First-principles data

Measurements on CdCu2S4Si (Pmn21) find an optical gap of 2.52 eV (at an unstated temperature, by diffuse reflectance spectroscopy). At the r2SCAN0 level, CdCu2S4Si (No. 31) shows a calculated energy gap of 3.3 eV.

As measured, As2Mn2Zn (P-3m1) has a volume of 19.13 Å³/atom (diffraction). At the LAK level, As2Mn2Zn (No. 164) shows an average volume per atom of 23 Å³ per atom.

At the HSE06, corrected for spin-orbit coupling level, chalcopyrite lithium indium telluride shows a ΔHf of -0.8 eV per atom.

When CdS4Sc2 (Fd-3m) is measured, a = 10.733 Å (spinel). According to r2SCAN+D3, spinel CdS4Sc2 has a lattice parameter a of 10.721 Å.

Measurements on TiPtSn (F-43m) find a = 6.16 Å (diffraction). At the DFT (PBEsol) level, half-Heusler TiPtSn (F-43m) shows a lattice parameter a of 6.154 Å.

Experimentally, HgF (I4/mmm) has a = 3.66, c = 10.9 Å (calomel type (D3_1)). At the r2SCAN meta-GGA level, mercurous fluoride (No. 139) shows a lattice parameter a of 3.670 Å and a lattice parameter c of 10.973 Å.

As measured, BaTe (Fm-3m) has a formation enthalpy of -64.4 kcal/mol (298 K). At the revTPSS level, rock-salt BaTe (Fm-3m) shows a ΔHf of -1.9 eV per atom.

According to r2SCAN meta-GGA, inverse Heusler CoFe2Ga has a spin magnetic moment of Co of 1.55 μ_B.

In the lab, SnSe2 (P-3m1) shows a smallest direct gap of 1.62 eV (CdI2 type, single crystal, 300 K, forbidden direct transitions, optical absorption edge). According to MS2, 1T-SnSe2 (P-3m1) has a calculated minimum direct band gap of 1.40 eV.

Experiment gives GaN (P63mc) a volume of 11.52 Å³/atom (diffraction). According to r2SCAN+D3, β-gallium nitride has an average volume per atom of 11 Å³ per atom.

In experiments on CdCs2Ge3Se8 (P212121), a = 7.705, b = 12.682, c = 17.821 Å (293 K, diffraction, on the paper's own axes). At the BEEF-vdW level, CdCs2Ge3Se8 (No. 19) shows a lattice parameter a of 7.944 Å, a unit-cell parameter b of 13.692 Å and a lattice parameter c of 18.312 Å.

Experiment gives MnAl2O4 (Fd-3m) a = 8.28 Å (spinel). According to r2SCAN+D3, manganese aluminate spinel (No. 227) (remark: D3 may have made this false) has a lattice parameter a of 8.170 Å.